Sn$_4$Cu$_2$Ni (space group C2/m) was studied in LDA, where its volume per atom equals 18 A^3/atom. ZnAgZr$_4$ (space group P4/mmm) was studied in r²SCAN+SOC, where its volume per atom equals 21 A^3/atom. Ga$_2$In$_2$V (space group Fmmm) was studied in MACE-MPA-0 (machine-learned potential), where its volume per atom equals 22 A^3/atom. YMgO$_4$ (space group Cm) was studied in PBEsol, where its volume per atom equals 12 A^3/atom. palladium(II) oxychloride (Pd$_2$OCl$_2$) (space group I4$_1$/amd) was studied in r2SCAN, where its volume per atom equals 20 A^3/atom. ordered Sr$_{0.25}$Ca$_{1.75}$NH (space group R3m) was studied in HSE06, where its volume per atom equals 16 A^3/atom. In the lab, CoSn2 (I4/mcm) shows a volume of 18.42 Å³/atom (diffraction). cobalt distannide (CoSn$_2$) (space group I4/mcm) was studied in PBEsol, where its volume per atom equals 18 A^3/atom. Within LAK, V3C2 (space group P4/mbm) is found to have a volume per atom of 9 A^3/atom. Within PBEsol, AgCuSr$_2$Ba$_2$Sb$_2$ (space group P$\bar{4}$m2) is found to have a volume per atom of 32 A^3/atom. Within SevenNet-0 (machine-learned potential), Cu$_6$Au$_5$Mn (space group Immm) is found to have a volume per atom of 15 A^3/atom. GaGeO$_3$ (space group P$\bar{3}$1m) was studied in MACE-MPA-0 (machine-learned potential), where its volume per atom equals 13 A^3/atom. HfZr2Zn3 (space group P4/mmm) was studied in r2SCAN, where its volume per atom equals 18 A^3/atom. NaCl-type aluminum phosphide was studied in r2SCAN, where its volume per atom equals 16 A^3/atom. BiRb$_3$S$_4$ (space group I$\bar{4}$3m) was studied in r2SCAN, where its volume per atom equals 33 A^3/atom. WSTe (space group Imm2) was studied in rVV10, where its volume per atom equals 23 A^3/atom. Within r²SCAN+rVV10, ordered NbSnTe$_{2.5}$S$_{0.5}$Se (space group Cm) is found to have a volume per atom of 29 A^3/atom. Within r2SCAN, NiTa$_2$Si$_2$ (space group C2/m) is found to have a volume per atom of 14 A^3/atom. ordered Cu$_2$ZnAl$_{1.75}$Ga$_{0.25}$ (space group Fmm2) was studied in r2SCAN, where its volume per atom equals 14 A^3/atom. Within r2SCAN, Ta$_2$Ti$_2$C$_3$ (space group P$\bar{1}$) is found to have a volume per atom of 12 A^3/atom. Within LDA, Ge$_2$Bi$_2$S$_5$ (space group P$\bar{3}$m1) is found to have a volume per atom of 22 A^3/atom. ZnNi$_6$Hf (space group P$\bar{6}$m2) was studied in r2SCAN, where its volume per atom equals 12 A^3/atom. Within r2SCAN, Mo$_2$Ba$_3$O$_9$ (space group R$\bar{3}$c) is found to have a volume per atom of 15 A^3/atom. Within PBEsol, Pt$_4$PdMn (space group C2/m) (remark: not the ground state) is found to have a volume per atom of 15 A^3/atom. Ge$_2$TeSe$_2$S$_4$ (space group C2/m) was studied in rev-vdW-DF2, where its volume per atom equals 23 A^3/atom. ordered Si$_4$Sn$_{2.5}$Ge$_{0.5}$C (space group I$\bar{4}$2m) was studied in PET-MAD-S 1.6 (machine-learned potential), where its volume per atom equals 21 A^3/atom. Within PET-OMAD-S (machine-learned potential), Ag$_2$Ta$_5$Hf (space group P$\bar{4}$m2) is found to have a volume per atom of 18 A^3/atom. antiperovskite TlTi$_3$C was studied in HSEsol, where its volume per atom equals 15 A^3/atom. Au$_7$Cu$_2$ (space group P$\bar{3}$1m) was studied in EAM (force field), where its volume per atom equals 16 A^3/atom. Within PET-MAD-S 1.6 (machine-learned potential), PbClI (space group P4/nmm) is found to have a volume per atom of 31 A^3/atom. Within HSE06, Al$_5$AsSe$_4$ (space group Immm) is found to have a volume per atom of 19 A^3/atom. Experiment gives BAs (F-43m) a volume of 13.63 Å³/atom (diffraction). Within PBEsol, c-boron arsenide is found to have a volume per atom of 14 A^3/atom. Within PET-MAD-S 1.6 (machine-learned potential), LuFrS$_2$ (space group R$\bar{3}$m) is found to have a volume per atom of 29 A^3/atom.